Within MACE-MPA-0 (machine-learned potential), ordered Ge0.375Si0.625 (space group P3m1) (-1% biaxial strain in the (0001) plane) is found to have a mean atomic volume of 21 Å3/atom.

ZrHf2C3 (space group P2/m) was studied in r2SCAN meta-GGA, where its mean atomic volume equals 13 Å3/atom.

MoReS2Te2 (space group Imm2) (-1.5% biaxial strain in the (001) plane) was studied in DFT (PBE), where its mean atomic volume equals 22 Å3/atom.

ZnNa2Br4 (space group Pnma) (-1.6% biaxial strain in the (001) plane) was studied in PET-OMat-S (machine-learned potential), where its mean atomic volume equals 31 Å3/atom. Experimentally, unstrained ZnNa2Br4 (Pnma) has a volume of 29.81 Å³/atom (diffraction).